Calculated properties

[PET-OMat-S (machine-learned potential)] MgLuIn3Tl3 (P-4m2), +1% biaxial strain in the (001) plane: total energy per atom referenced to zero strain = 0.782 meV/atom, average in-plane normal stress (+ tensile, − compressive) = 0.451 GPa
[r2SCAN] tetragonal hafnium(IV) silicate (P-421m), at 10 GPa: computed E_g = 3.72 eV; vs observed: HfSiO4 (amorphous) at ambient pressure: band gap = 6.0 eV
[HSE06] trigonal ordered Cd0.5Zn0.5Te (P3m1), +3% biaxial strain in the (0001) plane: computed E_g (direct) = 1.611 eV
[GFN1-xTB (tight binding)] monoclinic PbSi5N8 (Pm): polycrystalline shear modulus in the Voigt-Reuss-Hill approximation = 62.60 GPa, Hill Young's modulus E_H = 164.2 GPa, Poisson's ratio (Hill) = 0.311, v_L (polycrystal) = 7.191 km s⁻¹, transverse acoustic velocity v_T in polycrystalline form = 3.765 km s⁻¹
[MACE-MPA-0 (machine-learned potential)] hexagonal TiCu (P-6m2), at 3 GPa: cell volume per atom = 14.2 Å^3/atom; vs observed: TiCu (P4/mmm) at ambient pressure: volume = 14.08 Å³/atom (diffraction)
[PBEsol] monoclinic Ga3AlAs3P (Pm): P-site bond length averaged over the 4 nearest neighbours = 2.390 angstrom
[PBE] monoclinic Hf2W5N7 (C2/m): theoretical density = 13.83 g/cm3, mean nearest-neighbor separation = 2.114 angstrom, unit cell dimension a = 10.88 angstrom, b lattice parameter = 2.944 angstrom, length of lattice vector c = 11.08 angstrom, conventional unit cell angle β = 111.7 °
[PBEsol] tetragonal lanthanum copper oxysulfide (P4/nmm), +3% uniaxial strain along [110]: cell volume per atom = 16.4 Å^3/atom; vs observed: unstrained LaCuOS (P4/nmm): volume = 17.00 Å³/atom (diffraction)
[PET-OMat-S (machine-learned potential)] tetragonal Sr2HfNbO6 (P4/mmm), +0.75% uniaxial strain along [001]: total energy per atom referenced to zero strain = 0.674 meV/atom, uniaxial stress σ (positive in tension) = 2.118 GPa
[HSE06] rhombohedral SrSc2SnO6 (R32): computed E_g = 2.78 eV
[PBE] orthorhombic ordered Ta0.25Nb0.75Bi (Pmm2): cell volume per atom = 23.2 Å^3/atom
[LDA] aluminium antimonide: Poisson's ratio (Hill) = 0.270, Vickers hardness H_V from an empirical formula = 4.609 GPa, v_L (polycrystal) = 4.754 km s⁻¹, transverse acoustic velocity v_T in polycrystalline form = 2.669 km s⁻¹, Debye temperature from elastic constants = 288.4 K; vs observed: Poisson's ratio = 0.33 (zincblende), Knoop hardness = 4 GPa, longitudinal speed of sound = 4.91 km/s, transverse speed of sound = 2.84 km/s, Debye temperature = 292 K
[revPBE] trigonal Hf3Si3N8 (P31c) (remark: doubtful: it includes the strain energy of another functional's geometry): E_form = -1.05 eV/atom
[PBE] MgZrIr6Si4 (P6/mmm): electronic density of states near the Fermi level (within about 0.4 eV) = 0.366 states/eV per atom
[LDA (VWN)] trigonal GeSc3SbSe7 (P3m1): computed E_g (direct) = 0.888 eV
[r²SCAN+D3(BJ)] orthorhombic ordered Mo0.75W0.25S2 (Imm2), +2% biaxial strain in the (010) plane: cell volume per atom = 18.5 Å^3/atom
[MACE-MPA-0+D3(BJ) (machine-learned potential)] rhombohedral In2Ga2AlSb5 (R3m), +0.75% biaxial strain in the (0001) plane: cell volume per atom = 31.4 Å^3/atom
[PBEsol] tetragonal Fe3PtNi (P4mm), +0.8% uniaxial strain along [001]: mean lateral strain ε_lat = -0.254 %
[PBE] alpha-bismuth iron oxide (remark: not the ground state): theoretical density = 8.360 g/cm3, mean nearest-neighbor separation = 2.060 angstrom, unit cell dimension a = 5.570 angstrom, length of lattice vector c = 13.88 angstrom, smallest separation between any bismuth atom and another atom = 2.360 angstrom; vs observed: density = 8.4 g/cm³, a = 5.578, c = 13.868 Å (rhombohedrally distorted perovskite, hexagonal setting)
[PW91] rhombohedral Ta2Nb2WB5 (R-3m): electronic density of states near the Fermi level (within about 0.2 eV) = 0.251 states/eV per atom
[LDA] PdTaNbSe6, two-dimensional crystal, +4.8% biaxial strain in its plane: electron work function = 5.53 eV
[PBEsol] HfSnSe4, sheet, +0.5% biaxial strain in its plane: mean nearest-neighbor separation = 2.679 angstrom, vertical height h between the lowest and highest atoms = 3.165 angstrom, minimum distance from Hf to its nearest neighbors = 2.666 angstrom, longest Hf–neighbour distance in the first coordination sphere = 2.689 angstrom
[PBE] cubic lithium iodide: cell volume per atom = 27.7 Å^3/atom; vs observed: volume = 27.00 Å³/atom (diffraction)
[PET-MAD-S 1.6 (machine-learned potential)] InGaPAs (R3m): cell volume per atom = 24.3 Å^3/atom
[PBE] Ca6SiGeO2 (Imm2), +2.4% uniaxial strain along [100], other dimensions held: total energy per atom referenced to zero strain = 4.266 meV/atom, uniaxial stress σ (positive in tension) = 2.760 GPa
[PET-OMAD-S (machine-learned potential)] layered perovskite Sr2MoO4 (I4/mmm), +3% biaxial strain in the (001) plane: cell volume per atom = 14.2 Å^3/atom
[LDA] WSnS4 (P3m1): E_form = -0.52 eV/atom
[PBE] monoclinic Pb2ScTaS6 (C2/m), +0.5% uniaxial strain along [100]: longest S–neighbour distance in the first coordination sphere = 2.581 angstrom, mean lateral strain ε_lat = -0.176 %
[GFN1-xTB (tight binding)] rhombohedral ordered PbS0.25Se0.75 (R-3m), +2% uniaxial strain along [11-20]: total energy per atom referenced to zero strain = 1.746 meV/atom, uniaxial stress σ (positive in tension) = 1.199 GPa
[mBJ] ScPb2NbO6 (Pmm2), -1% biaxial strain in the (010) plane (remark: doubtful): electron effective mass = 1.21 m0
[PBE] orthorhombic Al2B3N4P (Imm2), +2.25% shear strain between [001] and [100] (remark: without LO-TO splitting): highest optical phonon frequency at Γ = 997 cm-1
[PBE+D3(BJ)] monoclinic Zr2Sn2SSe7 (Cm), -1.5% biaxial strain in the (100) plane (remark: doubtful): electronic density of states near the Fermi level (within about 0.4 eV) = 0.228 states/eV per atom